First-principles data

Crystal & Symmetry & Case & Method & Result & lab value \\
\hline
Ca3Mg4Sn4 & Immm, orthorhombic & - & r2SCAN+rVV10 & density 3.99 g/cm^3; ΔE vs. competing phases 11 meV/atom; cohesive energy E_c 3.10 eV/atom; DOS at the Fermi level 0.14 per eV per atom & - \\
ordered TiGe0.5Si1.5 & C222_1, orthorhombic & B_{i} & r2SCAN & binding energy of a single interstitial B atom -0.97 eV; relaxation volume of one B interstitial 4.8 Å^3; change in the cell's net magnetic moment due to a single boron interstitial 0.00 μB & - \\
scheelite ThGeO4 & - & - & r2SCAN & elongation of the Wulff shape 1; flatness of the Wulff polyhedron 1.14; fraction of the Wulff shape covered by the predominant {hkl} family 36 %; weighted surface energy of the Wulff shape 1.22 J m⁻²; E_form (5 nm NP) -2.885 eV/atom; Wadell sphericity of the Wulff polyhedron 0.96 & - \\
CuIn3Se5 & P1, triclinic & temperature: 300, carriers: electrons, doping: 19 & r2SCAN & AMSET n-type PF_best/PF_worst at 300 K and the optimal doping for the best axis 1.2; ZT at optimal n-type doping (T = 300 K, assumed κ_L) 0.17; deformation potential constant E_1 for electrons 2.5 eV; ε_∞ used in AMSET 8.6 & - \\
HgTi8Sn15O32 & Cm, monoclinic & - & r2SCANh & V/N 15 Å³ per atom & - \\
LaSc2Te4 & Cmcm, orthorhombic & - & r2SCAN+rVV10 & compression modulus 56 GPa & - \\
Ti2VIn & P4/mmm, tetragonal & - & r2SCAN & net spin moment 0.0 μB/atom & - \\
MgO & F-43m, cubic & spin polarization neglected & r2SCAN & V/N 12 Å³ per atom & MgO (Fm-3m): volume = 9.35 Å³/atom (300 K, diffraction) \\